Calculated properties

2H-tungsten(IV) sulfide in #194, ε_[1-100] = -1.5%, uniaxial / rev-vdW-DF2 (remark: without LO-TO splitting) / ω_max(Γ): 432 1/cm; vs experiment: WS2 (P63/mmc): highest zone-centre phonon = 438 cm⁻¹ (at 300 K, by infrared reflectance, on a pressed pellet)
hexagonal ScSeH in #187 / PBE0 / mean atomic volume: 14 Å3/atom